At the HSE06 level, tetragonal Sc2YLuO6 (space group P4/mmm) (using the LuYAl2O6 cell parameters) shows a computed band gap of 3.96 eV.

At the PBE level, tetragonal NaCsTe (space group P4/nmm) shows a computed band gap of 1.98 eV.

At the PBE level, Sc3BSn (space group Pm-3m) (+1% uniaxial strain along [111]) shows a computed band gap of 0.00 eV.

At the HSE06 level, rhombohedral BiInAu4 (space group R3) ((0001) in-plane biaxial strain of -4.5%) shows a computed band gap of 0.00 eV.

At the HSE06@PBE level, tetragonal Hf2SrBaO6 (space group P4/mmm) (uniaxially strained by +1% along [110]) shows a computed band gap of 5.38 eV.

According to HSE06, wurtzite GaN has a computed band gap of 3.04 eV. In the lab, GaN (P63mc) shows a band gap of 3.39 eV (300 K).

According to PBEsol, tetragonal Bi2O2S (space group I4/mmm) (using the Bi2O2Se cell parameters) has a computed band gap of 0.69 eV.

According to GW (G0W0 from PBE), alpha-GeS has a computed band gap of 1.70 eV. Measurements on it find a band gap of 1.6 eV.

At the HSE06@PBE level, trigonal PdRb2C2 (space group P-3m1) shows a computed band gap of 2.52 eV. As measured, it has an optical gap of 2.77 eV (at the absorption edge's inflection point, at an unstated temperature, by diffuse reflectance, on a powder).

At the PBE0@PBE level, monoclinic AuTeI (space group P21/c) shows a computed band gap of 1.88 eV. In experiments on it, the optical gap is 0.9 eV (approximate value, spectral reflectance).

At the LDA level, monoclinic ZrSiGeO6 (space group P2) shows a computed band gap of 4.22 eV.

At the PBEsol level, LaYSc2O6 (space group P3m1) shows a computed band gap of 3.26 eV.

According to HSE06@PBE, monoclinic GaIn4P4As (space group Cm) ((001) in-plane biaxial strain of +2%) (remark: doubtful: the k-mesh, or the interpolation on it, may be too coarse) has a computed band gap of 1.04 eV.

According to GW (G0W0 from PBE), cubic TiO2 (space group Fm-3m) (using the HfO2 cell parameters) has a computed band gap of 1.91 eV. Measurements on unstrained TiO2 (anatase, I41/amd) find a band gap of 3.2 eV.

At the r²SCAN level, Rb2CaH4 (space group I4/mmm) (-3% biaxial strain in the (110) plane, other dimensions held) shows a computed band gap of 3.76 eV.

According to PBEsol, rhombohedral InSbNi2O6 (space group R3) ((0001) in-plane biaxial strain of -2%) (remark: doubtful) has a computed band gap of 0.17 eV.